Computed values

zinc-blende GaAs (F-43m), +1% uniaxial strain along [111] / MACE-MPA-0 (machine-learned potential) / volume 23.8 Å³/atom [expt.: unstrained GaAs (F-43m): volume = 22.59 Å³/atom (diffraction)]
DyFe6Ni4Si2 (Immm) / DFT-PBE / volume 12.4 Å³/atom
Nb3RuCN2 (I4mm), at 2 GPa / SevenNet-0 (machine-learned potential) / volume 12.0 Å³/atom
orthorhombic HfSnS₄ (Cmmm), +2% isotropic strain within the (001) plane / PET-OMat-S (machine-learned potential) / volume 23.9 Å³/atom
monoclinic In₄As₂NSb (Pm) / DFT-PBE / volume 27.1 Å³/atom
tetragonal Li₈MgCo₄Hg₃ (P4̄2m) / DFT-PBE / volume 15.2 Å³/atom
Pb2ZrSnO6 (P4/mmm), at 8 GPa / DFT-r2SCAN / volume 13.4 Å³/atom
cubic Mo₂CoAl (F4̄3m) / DFT-PBE / volume 14.1 Å³/atom
MgCd3S4 (Pm) / DFT-PBEsol / volume 24.2 Å³/atom
monoclinic CdGeI₄ (Pm), [010] axis strained uniaxially by -0.75% / PBE+D3(BJ) / volume 35.2 Å³/atom
Tl2Ga2Se3Te (P3m1), +1.2% uniaxial strain along [11-20] / PBE+D3(BJ) / volume 28.8 Å³/atom
orthorhombic Sn₂SSe (Amm2) / rev-vdW-DF2 / volume 25.4 Å³/atom
monoclinic CdZnGe₂O₄ (Cm) / rev-vdW-DF2 / volume 12.8 Å³/atom
tetragonal Ba₂TiSnO₆ (P4/mmm), at 2.5 GPa / DFT (LDA) / volume 12.9 Å³/atom
tetragonal CoGa₃ (P4₂/mnm), [001] axis strained uniaxially by -1.5% / PET-OMat-S (machine-learned potential) / volume 15.9 Å³/atom [expt.: unstrained CoGa3 (P42/mnm): volume = 15.64 Å³/atom (diffraction)]
alpha-cristobalite SiO₂ (P4₁2₁2) / SevenNet-l3i5 (machine-learned potential) / volume 15.4 Å³/atom [expt.: volume = 14.27 Å³/atom (diffraction)]
rutile TaO₂ (P4₂/mnm), at 6 GPa / DFT-PBEsol / volume 11.4 Å³/atom [expt.: TaO2 (I41/a) at ambient pressure: volume = 11.31 Å³/atom (diffraction)]
Cs2NaBiI6 (Fm-3m), -1.5% biaxial strain in the (111) plane / DFT-r2SCAN / volume 46.5 Å³/atom
monoclinic Co₂Ni (Cm), [001] axis strained uniaxially by +3% / DFT-PBEsol / volume 10.5 Å³/atom
NbMoS4 (P2/m) / GFN1-xTB (tight binding) / volume 17.0 Å³/atom
B7N6P (I-4m2) / DFT-PBEsol / volume 6.6 Å³/atom
cubic perovskite RbGeI₃ / DFT-PBEsol / volume 40.0 Å³/atom [expt.: volume = 43.07 Å³/atom (diffraction)]
monoclinic TiMo (C2/m), [001] axis strained uniaxially by +1.5% / EAM (force field) / volume 16.5 Å³/atom
orthorhombic Fe₂RuPd₂Ni₃ (Pmm2), +0.75% isotropic strain within the (010) plane / PET-OMat-S (machine-learned potential) / volume 12.8 Å³/atom
monoclinic Sn₃Ge₂Si (Cm), [100] axis strained uniaxially by -3.6% / GFN1-xTB (tight binding) / volume 27.4 Å³/atom
trigonal W₂Re₂SeTe₇ (P3m1) / rVV10 / volume 26.2 Å³/atom
monoclinic Na₂P₂Te₃S₃ (Cm) / DFT-PBE / volume 30.6 Å³/atom
orthorhombic TiNb₃O₈ (Immm), at 4 GPa / DFT-r2SCAN / volume 11.3 Å³/atom
Ru / revTPSS / volume 13.5 Å³/atom [expt.: volume = 13.57 Å³/atom (diffraction)]
beta-Co / DFT-r2SCAN / volume 10.9 Å³/atom [expt.: volume = 11.13 Å³/atom (diffraction)]
cubic RuSi₂ (Fm3̄m) / DFT-r2SCAN / volume 15.0 Å³/atom
In5P3As2 (R3m), +2.4% biaxial strain in the (0001) plane / GFN1-xTB (tight binding) / volume 27.9 Å³/atom